DFT results

SnSi5 (space group #44)
functional: PBEsol
bulk modulus B0: 82 GPa

CFTSe (space group #121), V_Sn^{0}, 32 atoms/cell
functional: r²SCAN
average nearest-neighbor outward relaxation at the defect site: -0.072 angstrom
maximum change in position of a host atom: 0.118 angstrom

wurtzite GaP (space group P63mc), (10-10) surface, 10.1 Å film
functional: HSE06@PBE
computed Eg: 2.2 eV
measured: GaP (P63mc): band gap = 2.19 eV (nanostructure, film, 10 K, photoluminescence excitation)

HfZrSn2Se8 (space group #12)
functional: PET-OMAD-S (machine-learned potential)
average volume per atom: 26 A^3/atom